First-principles data

Q: What does HSE06 give for CsCd4As2I3 in C2?
A: The calculated least direct gap is 1.45 eV and the calculated band gap with spin-orbit coupling is 1.28 eV.

Q: What does HSE06 give for cubic perovskite thallium cadmium fluoride?
A: The calculated least direct gap is 5.52 eV.

Task: estimate the r2SCAN result for monoclinic RbGeCl3 (rubidium germanium chloride) in P21/m.
Answer: calculated least direct gap 4.10 eV
In the lab, it shows an optical gap of 3.9 eV (powder, UV-visible absorption edge).

Task: estimate the HSE06 result for rhombohedral Rb3SnSbH2 in R3m.
Answer: calculated least direct gap 1.69 eV

Q: What does HSE06 give for hexagonal KLaS2 (potassium lanthanum sulfide) in P63/mmc?
A: The calculated least direct gap is 3.72 eV.

Task: estimate the HSE06 result for orthorhombic (H3O)PbI3 in Ama2.
Answer: calculated least direct gap 3.10 eV

Q: What does HSE06 give for monoclinic Na2TiO3 in C2/c?
A: The calculated least direct gap is 5.52 eV.

Task: estimate the HSE06 result for monoclinic Li2MoO4 (dilithium molybdate) in C2/c.
Answer: calculated least direct gap 4.76 eV

Task: estimate the HSE06 result for Sr2ScO3F in I4mm.
Answer: calculated least direct gap 5.51 eV

Task: estimate the HSE06 result for monoclinic Ba2CdWO6 in C2/m.
Answer: calculated least direct gap 4.84 eV, density 7.61 g/cm³ and energy above competing phases -29 meV/atom

Task: estimate the HSE06 result for elpasolite Na2LiAlH6.
Answer: calculated least direct gap 3.91 eV

Q: What does HSE06 give for rhombohedral LiTaN2 in R-3m?
A: The calculated least direct gap is 2.97 eV.

Q: What does HSE06 give for orthorhombic OsSeS in Pmn21?
A: The calculated least direct gap is 1.12 eV.

Q: What does HSE06 give for triclinic TaSbBrF7 in P1?
A: The calculated least direct gap is 5.03 eV.

Q: What does HSE06 give for orthorhombic Na2Ca3AuSb3 in Amm2?
A: The calculated least direct gap is 1.00 eV and the density is 4.93 g/cm³.

Q: What does HSE06 give for triclinic KSn2F5 (potassium pentafluorodistannate(II)) in P-1?
A: The calculated least direct gap is 4.29 eV.